Simulation summary

| crystal | space group | case | method | volume [A^3/atom] | expt. |
|---|---|---|---|---|---|
| BaSnF6 | R-3 | - | DFT (PBE) | 23.4 | - |
| cubic MgNi2Sn | Fm-3m | - | DFT-LDA | 13.7 | volume 14.17 Å³/atom (diffraction) |
| trigonal ordered Ge0.5Si0.5O2 | P321 | -2.4% biaxial strain in the (0001) plane | DFT (PBE) | 16.6 | - |
| monoclinic Pb3ZnS2Se2 | Cm | - | DFT (PBEsol) | 30.4 | - |